{"compound": "beta-Zr", "space_group": "Im-3m", "system": "treated as non-magnetic", "observed": "Zr (Im-3m): volume 23.72 Å³/atom (diffraction)", "method": "r2SCAN meta-GGA", "volume [Å³/atom]": 22.9}
{"compound": "Mg2Rh", "space_group": "I4/mmm", "method": "r2SCAN meta-GGA", "volume [Å³/atom]": 16.9}
{"compound": "rock-salt MnO", "space_group": "Fm-3m", "observed": "volume 10.97 Å³/atom (diffraction)", "method": "r2SCAN+U", "volume [Å³/atom]": 11.0}
{"compound": "Ba₂IrI₂", "space_group": "R-3m", "method": "vdW-DF3-opt2", "volume [Å³/atom]": 41.8}